- wurtzite BeO [P6_3mc], +2% uniaxial strain along [11-20]: PBE average volume per atom 7 Å3/atom [experimental value: unstrained BeO (P63mc): volume 6.90 Å³/atom (diffraction)]